DFT results

We ran PBEsol, Reuss's bound at 300 K on ordered Cs0.5Li0.5Br0.5Cl0.5 (space group P4/nmm, tetragonal) and found that its Reuss bulk modulus at 300 K by PBEsol is 12.8 GPa.

We ran Boltzmann equation in PET-MAD, on a structure that the potential relaxed and DFT didn't on CdP4 (space group P2_1/c, monoclinic) (temperature: 300) and found that its mean lattice thermal conductivity at 300 K by the Boltzmann equation in a learned potential is 1.09 W/(m K), its lattice thermal conductivity in its best direction at 300 K by the Boltzmann equation in a learned potential is 1.34 W/(m K), its lattice thermal conductivity in its worst direction at 300 K by the Boltzmann equation in a learned potential is 0.75 W/(m K), its ratio of the best direction's lattice thermal conductivity to the worst's at 300 K by the Boltzmann equation in a learned potential is 1.77, its mean lattice thermal conductivity with one isotope of each element at 300 K by the Boltzmann equation in a learned potential is 1.10 W/(m K) and its mean width of the phonons, as a share of their frequency, at 300 K by the Boltzmann equation in a learned potential is 3.9 %.

When CaNH (space group R3m, rhombohedral) is calculated with r2SCAN meta-GGA, the volume is 11 Å³/atom.

When ThH2Br2 (space group R-3m, rhombohedral) is calculated with PBEsol's bands and phonons, by Fröhlich's formula, the Fröhlich coupling α of the more strongly coupled carrier is 2.4.

When AuRb (space group P6_3/mmc, hexagonal) is calculated with r2SCAN meta-GGA, the magnetic moment is 0.0 μB/atom.

We ran r2SCAN+rVV10 on Ag2BaSb2 (space group I4/mmm, tetragonal) and found that its lowest optical vibration at Γ is -56 cm⁻¹ and its highest vibration at Γ, without the longitudinal shift is 157 cm⁻¹.

When CdSbO2Br (space group P2_1/m, monoclinic) is calculated with r2SCAN+rVV10, the volume is 19 Å³/atom.

We ran r2SCAN+rVV10 on Bi2CrS4Cl (space group C2/m) and found that its formation energy is -0.8 eV/atom.

We ran HSE06 hybrid DFT on KLuZnPo3 (space group Cmcm) and found that its calculated band gap is 1.5 eV.

We ran r2SCAN+rVV10 on PbHf (space group Fm-3m, cubic) and found that its volume is 25 Å³/atom.

When Si2SeS3 (space group P2221) is calculated with vdW-DF-cx, the volume is 22 Å³/atom.

We ran r2SCAN meta-GGA on ScNaGeO4 (space group Pnma, orthorhombic) and found that its formation energy is -2.6 eV/atom.

We ran r2SCAN+rVV10 on NiSeO4 (space group Cmcm, orthorhombic) and found that its largest atomic moment is 1.65 μB, its magnetisation is 0.00 T and its lead of parallel spins over the best other order is -22 meV per magnetic atom.

As measured, NiO2H2 (beta, brucite type, P-3m1) has an ordered moment of 2 μB (powder, for Ni, neutron diffraction). We ran r2SCAN meta-GGA on NiO2H2 (space group Cm, monoclinic) and found that its largest atomic moment is 1.63 μB, its magnetisation is 0.00 T and its lead of parallel spins over the best other order is -31 meV per magnetic atom.

We ran r2SCAN meta-GGA on Ga2CaSe2S2 (space group Cccm, orthorhombic) and found that its volume is 24 Å³/atom.

We ran r2SCAN meta-GGA on YZn3P3 (space group P63/mmc) and found that its magnetic moment is 0.0 μB/atom.

We ran r2SCAN+rVV10 on TaK3Se4 (space group Pnma, orthorhombic) and found that its volume is 32 Å³/atom.

We ran r2SCAN meta-GGA on ZrBaSe2 (space group P4/mmm, tetragonal) and found that its least plasma energy over polarisations is 1.00 eV, its share of sunlight that a flat surface absorbs is 68 %, its plasmonic quality −ε1/ε2 at 633 nm is 0.00, its reflectance at 633 nm is 30 %, its transmittance of daylight through a film 10 nm thick is 72 % and its contrast of the reflectance between polarisations at 633 nm is 15 points.

When TeO3 (space group Fd-3m) is calculated with r2SCAN meta-GGA (remark: or more), the electrons' distance to the next band at their edge is 5.00 eV.

We ran derived from r2SCAN+U and from harmonic phonons (PBEsol) on CoF2 (space group P4_2/mnm, tetragonal) and found that its harmonic heat capacity per volume at 298 K by PBEsol is 3.08 MJ/(m³·K).

We ran r2SCAN+rVV10 on HgCuBiS3 (space group Pc, monoclinic) and found that its density is 6.88 g/cm³, its energy above competing phases is 51 meV/atom and its cohesive energy is 3.06 eV/atom.

When KHg4 (space group I4/mmm) is calculated with r2SCAN meta-GGA, the volume is 30 Å³/atom.

When La9Ba3AsSe15 (space group R3, rhombohedral) is calculated with r2SCAN+rVV10 (remark: without LO-TO splitting), the highest zone-center phonon is 175 cm-1.

When NaAgAs2S4 (space group P1) (gap: HSE06, wavelength: 589, thickness: 500) is calculated with HSE06 (with PBE's spin-orbit coupling added), the calculated excess of the least direct gap over the band gap with spin-orbit coupling is 0.08 eV.